* monoclinic ScOF (P21/c), +1% biaxial strain in the (001) plane: LDA (remark: doubtful) orientationally averaged effective hole mass (harmonic average) 1.604 m0
* Ca2CdO3 (C2/c): SevenNet-l3i5 (machine-learned potential) incompressibility 108 GPa
* TiIrGe (P-62m): HSE06 transverse acoustic velocity vT in polycrystalline form 2.949 km/s, θD from elastic constants 397.3 K; vs experimental value: TiIrGe (Pnma): Debye temperature 399 K (polycrystal, calorimetric, T^3 term of low-temperature specific heat)
* tungsten bronze K2LaNb5O15, (001) biaxial strain, ε = -1.2%: HSE06 electron effective mass 0.71 m0
* AsAlNSb (P3m1): PBEsol (remark: doubtful) refractive index at a wavelength of 589 nm 2.956
* NaZrPO5 (C2/c), (001) biaxial strain, ε = +1.2%: HSE06+BSE binding energy of the lowest Q = 0 exciton 1.443 eV, E_opt (first bright exciton) 4.873 eV, energy at which optical absorption first reaches 10 per micrometre 4.734 eV, R(589 nm) 9.702 %, refractive index at a wavelength of 589 nm 1.905
* Ag5Zn4 (I4/mmm): PBEsol atomic volume 15.5 Å³/atom
* RhPdNi2Sn2 (P4mm): SCAN electronic DOS in a window of about ±0.2 eV centered on the Fermi energy 0.461 states/eV per atom
* Pb4SSeTe2 (Imm2): GFN1-xTB (tight binding) configurational energy (P4/mmm ordering taken as zero) -31.95 meV/atom
* RbLi2BiCl6 (R-3): PBEsol atomic volume 29.2 Å³/atom
* CuMnO2 (P-1), +2% uniaxial deformation along [100]: HSE06 maximum distance from Mn to its first-shell neighbors 1.941 angstrom, average transverse strain -0.525 %
* RhLi7 (Fm-3m): GAM atomic volume 16.6 Å³/atom
* MnFeZrGe2 (I-4m2), at 3 GPa: r2SCAN electronic DOS in a window of about ±0.2 eV centered on the Fermi energy 0.486 states/eV per atom, spin polarisation in the vicinity of the Fermi level 40.75 %, maximum site-projected spin moment 2.856 μ_B
* CSe2 (Pa-3), at 4 GPa: r2SCAN+rVV10 calculated E_gap 2.01 eV
* Tl2PBi (I-42d): r2SCAN+rVV10 electronic DOS in a window of about ±0.2 eV centered on the Fermi energy 0.099 states/eV per atom
* Ru8Si (I4/mmm): MACE-MPA-0 (machine-learned potential) frequency of the lowest Γ-point optical mode (negative values denote imaginary frequencies) 104.0 1/cm
* Co6IrGe4 (P3m1): HSE06 (remark: doubtful) atomic volume 13.4 Å³/atom
* Ag6CdGa (P4/mmm): OFR2 atomic volume 17.0 Å³/atom
* Sr4Cr2C (I41/amd): PBEsol (remark: not the ground state) atomic volume 31.8 Å³/atom
* W3VS3Se5 (P3m1): rev-vdW-DF2 electronic DOS in a window of about ±0.4 eV centered on the Fermi energy 0.249 states/eV per atom, spin polarisation in the vicinity of the Fermi level -16.13 %, maximum site-projected spin moment 0.640 μ_B
* HfMoS2Te2 (P-6m2): HSE12 electronic DOS in a window of about ±0.2 eV centered on the Fermi energy 0.383 states/eV per atom
* 1T-PtSe2, +2.25% shear, axes [1-100] and [11-20]: r2SCAN-L electronic DOS in a window of about ±0.2 eV centered on the Fermi energy 0.166 states/eV per atom, average electron speed at the Fermi level 3.287 10⁵ m/s
* RbNaPb2P2 (P3m1): r2SCAN electron effective mass 0.18 m0
* Ta3B4 (Immm), +1.5% shear, axes [100] and [001]: MS0 electronic DOS in a window of about ±0.2 eV centered on the Fermi energy 0.261 states/eV per atom
* Ti2S (P6_3/mmc): r2SCAN atomic volume 16.1 Å³/atom; vs experimental value: Ti2S (Pnnm): volume 14.72 Å³/atom (diffraction)
* MgH2 (Fm-3m): PBEsol electronic DOS in a window of about ±0.2 eV centered on the Fermi energy 0.084 states/eV per atom, GH 22.35 GPa, Young's modulus (Voigt–Reuss–Hill average) 59.85 GPa, elastic stiffness constant C11 138.3 GPa, elastic stiffness constant C12 23.83 GPa, elastic stiffness constant C44 10.46 GPa
* Bi2O2Te (I4/mmm): r2SCAN atomic volume 20.4 Å³/atom
* ScCdIn2 (P4/mmm): MACE-MPA-0 (machine-learned potential) atomic volume 22.7 Å³/atom
* Sc3IrZn2 (I4/mmm), -1% biaxial strain in the (001) plane: PBEsol atomic volume 17.1 Å³/atom
* Ga2BP2As (I-4m2), constrained to the Al2BP2As lattice: r2SCAN nearest-neighbor distance averaged over all atoms 2.236 angstrom, mean Ga-site bond distance (CN = 4) 2.359 angstrom
* K2NiF4-type Ca2GeO4: MS0 ΔEf -2.65 eV/atom
* orthorhombic perovskite CaVO3: OFR2 (remark: doubtful: it includes the strain energy of another functional's geometry) ΔEf -2.89 eV/atom